1. LaZnPO (space group P4/nmm): r2SCAN meta-GGA atomic volume 18.1 Å3/atom
2. BaAg2Te2O8 (space group C2, No. 5): r2SCAN meta-GGA formation energy -1.18 eV/atom
3. TaCo6Zn(331) surface (space group Fm-3m, No. 225): r2SCAN meta-GGA surface energy per unit area 2.43 J/m2
4. SbO2 (space group R3m, No. 160): r2SCAN meta-GGA atomic volume 16.5 Å3/atom [measured: SbO2 (Pna21): volume = 12.81 Å³/atom (diffraction)]
5. ScBeAlC2 (space group P3m1, No. 156): r2SCAN meta-GGA ρ_calc 3.37 g/cm3, decomposition energy ΔEd (compound minus competing phases) -39 meV atom⁻¹, cohesive energy (E_coh) 5.87 eV/atom
6. Fe8S7Cl (space group P4mm, No. 99): r2SCAN meta-GGA calculated bandgap energy 0.00 eV
7. K3Tm(PO4)2 (space group P21/m): G₀W₀@r2SCAN (remark: 4f levels left out) min. Eg^dir (G0W0, r2SCAN start) 8.65 eV, ΔEg (direct minus fundamental, G0W0 from r²SCAN) 0.05 eV
8. V2OF2 (space group P-3m1, No. 164): r2SCAN+rVV10 bulk modulus B0 82 GPa